First-principles data

Fe3Ni2 (001) [Immm, no. 71], 13.1 Å thick film | DFT-PBEsol | average distance from each atom to its closest neighbor 2.409 angstrom | separation of the film's two opposite outermost atomic planes 11.73 angstrom | minimum nearest-neighbour distance 2.377 angstrom
Co2AgCu4 (100) [C2/m, no. 12], 15.8 Å thick film | DFT-PBE | calculated bandgap 0.00 eV
ScAl5N6 [R3, no. 146], C at the N position (site 4 of 4), 1 of 12 replaced | DFT-r2SCAN | cell spin magnetic moment 1 μB | max. atomic spin moment m_s 0.273 μB
MgZn2O3 [P3m1, no. 156], Sb at the Mg position (site 2 of 2), 1 of 6 replaced | DFT-PBE | lattice constant a 3.348 angstrom | cell parameter along the c axis 15.79 angstrom | mean dopant–neighbour distance over the 4 closest atoms 2.178 angstrom | per-atom volume change ΔV/V_0 3.979 %
NaLiNb2Br12 [Pc, no. 7] | DFT-PBE | reciprocal of the direction-averaged inverse hole effective mass 1.935 m₀
CdHgS2 [P3m1], (11-20) surface, 8.3 Å film | PET-MAD-S 1.6 (machine-learned potential) | surface energy per unit area 0.31 J m-2
Cd5S4Se [R3m, no. 160] | DFT-PBE | lattice constant a 4.227 angstrom | cell parameter along the c axis 51.83 angstrom | mass density 4.779 g/cm3 | average distance from each atom to its closest neighbor 2.575 angstrom | minimum nearest-neighbour distance 2.561 angstrom
HfTiNb2O8 [Cm, no. 8] | DFT-r2SCAN | formation energy per atom -3.12 eV atom⁻¹
hexagonal La2O2S (11-20), 6.0 Å thick film | WC | ionisation energy 3.71 eV
Mg3Br5Cl, 2D sheet | PW91 | formation energy per atom -1.70 eV atom⁻¹
wurtzite GaN (10-10), 8.4 Å thick film | HSE06@PBE | calculated minimum direct band gap 2.694 eV [measured: bulk GaN (wurtzite, P63mc): band gap = 3.42 eV]
TiNbN2 [P-6m2, no. 187], neutral vacant Ti site, 36-site supercell, all Δμ = 0 relative to the elemental phases | DFT-PBE | formation energy E_f 2.75 eV
PtSSe [P21/m, no. 11], 2D sheet, 1-layer-thick film | rev-vdW-DF2 | ionisation energy 5.97 eV
Sn3PtSe8 [C2/m] | PBE0@PBE | calculated minimum direct band gap 2.042 eV
Cd2ZnCuGe2O8 [Pm, no. 6] | DFT-PBEsol | average volume per atom 10.9 Å3/atom
Ge4STe2Se [Pm, no. 6] | rVV10 | mass density 5.056 g/cm3 | average distance from each atom to its closest neighbor 2.611 angstrom | lattice constant a 4.609 angstrom | cell parameter along the b axis 4.056 angstrom | cell parameter along the c axis 11.54 angstrom | conventional unit-cell parameter β 90.75 degrees
B4P3N [P-43m, no. 215] | SevenNet-l3i5 (machine-learned potential) | B_0 158 GPa
Cs2SnBr2I4 (110) [Imm2, no. 44], 20.6 Å thick film | DFT-PBE | surface energy per unit area 0.04 J m-2
Ga5AlN6 [Cm], neutral Ga vacancy (site 4 of 5), 24-atom cell | DFT-PBE | calculated HOMO-LUMO energy gap ΔE_HL 0.000 eV
Cs2RbI3 (110) [I4/mmm, no. 139], 7.5 Å thick film | HSE06@PBE | calculated bandgap 4.86 eV
CaFI [P63/mmc], (11-20) surface, 11.0 Å film | HSE06@PBE | ionisation energy 6.55 eV
PbSnS2 [R-3m], (10-10) surface, 5.9 Å film | DFT-PBE | ionisation energy 4.28 eV
chalcopyrite MgSiAs2 [I-42d], Ge substituting for As, 1 in 16 | HSE06@PBE | calculated widest DOS gap near the Fermi level E_F 0.788 eV | calculated HOMO-LUMO energy gap ΔE_HL 0.675 eV | cell spin magnetic moment 1 μB | max. atomic spin moment m_s 0.132 μB [measured: undoped MgSiAs2 (I-42d): band gap = 1.83 eV]
Ta2NbTe6 (010) [Cm, no. 8], 5.4 Å thick film | PET-OMAD-S (machine-learned potential) | surface energy per unit area 0.67 J m-2
2H delafossite CuInO2, neutral vacant In site, cell size N_atoms = 32 | PBE0 (remark: doubtful) | calculated widest DOS gap near the Fermi level E_F 0.761 eV
TiWO4 [Pc, no. 7] | DFT-r2SCAN | mean interatomic distance between titanium and its 7 nearest neighbouring atoms 2.060 angstrom
In2Ga3AlN6 [P3m1], neutral N vacancy (site 2 of 6), 36-atom cell, from the pure elements | DFT-PBE | formation energy E_f 2.59 eV
Cd4Hg2S5Se [Cm, no. 8], Te at the S position (site 1 of 5), 1 of 15 replaced | DFT-PBEsol | ΔE_sub 0.61 eV
Ni3Fe [I4/mmm], (100) surface, 7.0 Å film | DFT-r2SCAN (remark: doubtful: it includes the strain energy of another functional's geometry) | surface energy per unit area 2.58 J m-2
AlGaSb2 [P-4m2, no. 115] | DFT (LDA) | maximum zone-centre phonon frequency ω_max of the modelled cell 331.3 cm^-1
Ti3NbN4 [R-3m], (11-20) surface, 7.4 Å film | WC | work function 2.98 eV
TaWO4 [Cmmm, no. 65] | DFT-PBE | DOS near E_F (about ±0.2 eV) 0.450 states/eV per atom